Simulation summary

Task: estimate the r2SCAN result for TaGeSi (space group #153).
Answer: average volume per atom 15.2 Å³ per atom

Task: estimate the r2SCAN+U+rVV10 result for Mn₂Ti₂F₁₅ (space group #5).
Answer: average volume per atom 12.0 Å³ per atom

Q: What does r2SCAN give for ScHfCuAl₃ (space group #166)?
A: The average volume per atom is 16.7 Å³ per atom.

Q: What does r2SCAN give for GdCo3B2 (space group P6/mmm)?
A: The average volume per atom is 10.8 Å³ per atom.
Experiment gives it a volume of 11.15 Å³/atom (diffraction).